First-principles data

With PET-OMAD-S (machine-learned potential), we obtain for tetragonal HfO2 (under uniaxial strain of -1% in the [001] direction) a lowest optical phonon at the zone centre (negative if imaginary) of 97.88 cm⁻¹.
Measurements on unstrained Al2ZnSe4 (chalcopyrite type, I-4) find a = 5.5 Å and a density of 4.37 g/cm³. With DFT-PBE, we obtain for defect chalcopyrite Al2ZnSe4 (under uniaxial strain of -1% in the [001] direction) a lattice constant a of 5.647 Å, a lattice constant c of 10.87 Å, a density of 4.169 g/cm³, a mean distance to the nearest neighbour of 2.432 Å, a shortest distance from Al to its first shell of neighbours of 2.420 Å and a longest distance from Al to its first shell of neighbours of 2.426 Å.
Calculations on ordered Ge0.25Si0.75O2 in Cmmm, #65 with DFT-PBEsol yield a hole mass (harmonic mean over directions) of 1.226 m_e.
Calculations on TiCu2MgO4 in C2/m, #12 (+1% isotropic strain within the (100) plane) with DFT-PBE yield a lattice constant a of 11.57 Å, a lattice constant b of 3.091 Å, a lattice constant c of 5.385 Å, a density of 4.601 g/cm³, a mean distance to the nearest neighbour of 1.890 Å and a shortest distance from O to its first shell of neighbours of 1.842 Å.
With HSE06@PBE, we obtain for a sheet of MoTe2 an electron affinity of 3.30 eV.
In experiments on unstrained WSe2 (2H, P63/mmc), the smallest direct gap is 1.71 eV (77 K, A exciton transition energy, exciton binding not added). With DFT-HSE06, we obtain for 2H-WSe2 (-2% isotropic strain within the (0001) plane) (remark: doubtful: the step to a band edge, which was taken from another method's bands, may not hold here) a computed smallest direct gap of 2.347 eV.
Calculations on Cu2CoTi in P4mm, #99 (at 6 GPa) with DFT-r2SCAN yield a computed band gap of 0.00 eV.
Calculations on NiRuHf2Si2 in R-3m, #166 with DFT-r2SCAN (remark: doubtful: it includes the strain energy of another functional's geometry) yield a formation energy of -0.37 eV/atom.
Measurements on CsCl (Pm-3m) find a band gap of 8.3 eV. Calculations on rock-salt CsCl in Fm-3m, #225 with PBE0@PBE yield a computed smallest direct gap of 6.966 eV.
Calculations on Gd2O2Se in P-3m1, #164 (under uniaxial strain of -1.2% in the [0001] direction) with DFT-PBE yield an electron effective mass of 1.63 m_e.
Experimentally, LuTaO4 (P2/c) has a volume of 11.92 Å³/atom (diffraction). With RPBE, we obtain for M-type LuTaO4 in C2/c a volume of 12.3 Å³/atom.
In experiments on CaF2 (Fm-3m), the highest zone-centre phonon is 320 cm⁻¹ (fluorite, Raman spectroscopy). With SevenNet-0+D3(BJ) (machine-learned potential), we obtain for CaF2 in Fm-3m, #225 (remark: without LO-TO splitting) a highest zone-center phonon of 301 cm-1.
Calculations on InNa3F6 in Fm-3m, #225 with SCAN yield a volume of 14.7 Å³/atom.
Calculations on Co4PtFe3 in P4/mmm, #123 with MACE-MPA-0 (machine-learned potential) yield a volume of 12.2 Å³/atom.
With r²SCAN+rVV10, we obtain for an isolated sheet of Ga2AlLi3S6 a formation energy of -1.05 eV/atom.
As measured, La2O3 (Ia-3) at ambient pressure has a volume of 18.62 Å³/atom (diffraction). Calculations on hexagonal La2O3 in P-3m1, #164 (at 3 GPa) with DFT-PBE yield a volume of 16.2 Å³/atom.